{"compound": "rhombohedral ordered In₀.₄Al₀.₆P₀.₄Sb₀.₆", "space_group": "R3m, #160", "system": "P = 0.5 GPa", "method": "r2SCAN", "average volume per atom [Å3/atom]": 28}
{"compound": "B3 MgTe", "method": "PBEsol", "average volume per atom [Å3/atom]": 33, "experiment": "MgTe (P63mc): volume 32.42 Å³/atom (diffraction)"}
{"compound": "orthorhombic Al₃PdTaTi", "space_group": "Amm2, #38", "method": "MACE-MPA-0 (machine-learned potential)", "lowest Γ-point phonon frequency excluding acoustic modes (imaginary reported as negative) [cm-1]": 85.28}
{"compound": "monoclinic Sn₃CdPb₂Se₆", "space_group": "C2/m, #12", "method": "PBEsol", "crystallographic density Dx [g/cc]": 7.089, "average nearest-neighbour interatomic distance [angstrom]": 2.885, "a-axis lattice constant [angstrom]": 18.31, "length of lattice vector b [angstrom]": 4.227, "c lattice constant [angstrom]": 8.444, "lattice parameter β (conventional cell) [°]": 103.4}
{"compound": "Co2Ni3Ag", "space_group": "P4/mmm", "method": "r2SCAN", "DOS near EF (about ±0.4 eV) [states/eV per atom]": 0.909, "degree of spin polarisation around EF [%]": -71.70, "highest zone-center phonon frequency of the computed cell [cm-1]": 271.8, "maximum local spin moment [μ_B]": 2.065}
{"compound": "rhombohedral ZnSrC₂O₆", "space_group": "R-3, #148", "system": "+0.75% (10-10) biaxial strain", "method": "BEEF-vdW", "average volume per atom [Å3/atom]": 12}
{"compound": "cubic GaCoGe", "space_group": "F-43m, #216", "method": "HSE06", "average volume per atom [Å3/atom]": 14}
{"compound": "CsAlTe2", "space_group": "C2/c", "method": "PET-OMAD-S (machine-learned potential)", "bulk modulus B0 [GPa]": 11}